Simulation summary

Formula & Space group & Case & Functional & Remark & Result & observed \\
\hline
intermetallic CdLa$_2$ & Cmcm, no. 63 & - & optB86b-vdW & doubtful: it includes the strain energy of another functional's geometry & energy of formation -0.22 eV/atom & - \\
InGaBSb3 & Imm2 & - & PBEsol & - & energy of formation 0.24 eV/atom & - \\
intermetallic Sc$_2$RhZn & P4/mmm, no. 123 & - & LDA & doubtful & mean Fermi velocity 3.638 10⁵ m/s & - \\
intermetallic MoCo$_2$Au$_2$ & P-3m1, no. 164 & - & PBEsol & - & net moment 0.35 μB/atom & - \\
Pb5SSe2Te2 & I4mm & - & HSE06 & - & energy of formation -0.51 eV/atom & - \\
ZnSiPSb & Cc & -1.5% biaxial strain in the (001) plane & r²SCAN & - & lattice constant a 7.975 Å; lattice constant b 7.980 Å; lattice constant c 6.827 Å; density 4.562 g/cm³; mean distance to the nearest neighbour 2.362 Å; shortest distance from Si to its first shell of neighbours 2.273 Å & - \\
RbPbSbBr$_2$Cl$_4$ & C2, no. 5 & - & r²SCAN & - & volume 37.2 Å³/atom & - \\
intermetallic BaCuSn$_2$ & R-3m, no. 166 & - & LDA & - & density of states within about 0.2 eV of the Fermi level 0.322 states/eV per atom; mean Fermi velocity 6.827 10⁵ m/s & - \\
La$_3$AsO$_6$ & R-3, no. 148 & - & SCAN+rVV10 & - & mean electron mass 1.65 m_e & - \\
LiIn$_2$SbTe$_2$ & I-4m2, no. 119 & +1.5% biaxial strain in the (110) plane, other dimensions held & PET-OMAD-S (machine-learned potential) & without LO-TO splitting & top optical phonon 306 cm-1 & - \\
intermetallic RhAg$_2$CuAl$_4$ & P3m1, no. 156 & - & SevenNet-0 (machine-learned potential) & - & elastic constant C11 -153.1 GPa; elastic constant C12 409.6 GPa; elastic constant C13 82.85 GPa; elastic constant C33 155.7 GPa; elastic constant C44 -24.19 GPa & - \\
intermetallic WMo$_2$Cr & F-43m, no. 216 & - & r²SCAN & without LO-TO splitting & top optical phonon 264 cm-1 & - \\
SnGeSi$_4$ & P3m1, no. 156 & - & TASK & - & calculated smallest direct gap 0.946 eV & - \\
strontium platinum hydride (SrPtH$_4$) & Immm, no. 71 & - & SevenNet-0 (machine-learned potential) & - & energy of formation -0.54 eV/atom & - \\
intermetallic Y$_2$PdAg & P4/mmm, no. 123 & +2% biaxial strain in the (110) plane & PBEsol & - & calculated band gap 0.00 eV & - \\
intermetallic TaMo$_4$ & I4/m, no. 87 & - & OFR2 & - & volume 15.9 Å³/atom & - \\
fluorite-type SiO2 & Fm-3m & - & PBEsol & - & density 4.245 g/cm³; mean distance to the nearest neighbour 1.969 Å; lattice constant a 4.547 Å; shortest distance from Si to another atom 1.969 Å & SiO2 (phase not stated): density = 2.65 g/cm³ (crystalline) \\
Be$_3$Zn$_3$Te$_4$Se$_2$ & P1, no. 1 & - & PBEsol & doubtful: it relaxed to a cell whose proportions differ from the given one's by over 8% & volume 23.1 Å³/atom & - \\
lithium tin gallium fluoride (LiSnGaF$_6$) & P312, no. 149 & - & mBEEF & - & hole mass (harmonic mean over directions) 1.096 m_e & - \\
IrRhAl2 & Cmme & - & r²SCAN & - & density 10.47 g/cm³; mean distance to the nearest neighbour 2.570 Å; lattice constant a 5.331 Å; lattice constant b 7.976 Å; lattice constant c 5.209 Å; mean distance from the Rh site to its 12 nearest neighbours 2.715 Å & - \\
TaS2 & R-3m & - & vdW-DF & - & lowest optical phonon at the zone centre (negative if imaginary) 190.8 cm⁻¹ & - \\
Sn$_4$S$_2$SeTe & Cm, no. 8 & - & PET-OMAD-S (machine-learned potential) & - & lowest optical phonon at the zone centre (negative if imaginary) 14.24 cm⁻¹ & - \\
In3GaAs3Sb & R3m & - & HSE06 & - & calculated smallest direct gap 0.310 eV; hole mass (harmonic mean over directions) 0.062 m_e & - \\
beta1-trinickel silicide & - & - & PET-OMAD-S (machine-learned potential) & - & volume 10.4 Å³/atom & - \\
alpha-PbO2-type GeO2 & Pbcn & +1.5% shear strain between [010] and [100] & r²SCAN+D3(BJ)-ATM & - & lowest optical phonon at the zone centre (negative if imaginary) 200.2 cm⁻¹; mean electronic relative permittivity 4.087; long-wavelength refractive index (mean over directions) 2.022 & unstrained GeO2 (P42/mnm): electronic permittivity = 4.4 (along c); unstrained GeO2 (amorphous): refractive index = 1.6 \\
intermetallic CsK$_3$BeBi$_2$ & R3m, no. 160 & - & HLE16 & doubtful & hole mass (harmonic mean over directions) 2.738 m_e & - \\
magnesium zinc oxide (MgZnO$_2$) & P-4m2, no. 115 & -1% biaxial strain in the (001) plane & PBEsol & - & volume 11.8 Å³/atom & - \\
OsO2 & Pa-3 & - & PBEsol & - & density of states within about 0.4 eV of the Fermi level 0.524 states/eV per atom; shear modulus (Hill average) 163.3 GPa; Young's modulus (Hill average) 423.5 GPa; elastic constant C11 520.5 GPa; elastic constant C12 259.5 GPa; elastic constant C44 189.8 GPa & - \\
intermetallic ZrNi$_4$Ga & F-43m, no. 216 & - & WC & - & density of states within about 0.4 eV of the Fermi level 0.817 states/eV per atom & - \\
intermetallic LiTaIrAl & F-43m, no. 216 & at 8 GPa & rSCAN & - & calculated band gap 0.36 eV & - \\
RbCl2 & I4/mmm & - & HSE06 & - & calculated band gap 4.24 eV & - \\
Ni3CuSn2 & P6/mmm & - & HSE06 & - & density of states within about 0.2 eV of the Fermi level 0.316 states/eV per atom & - \\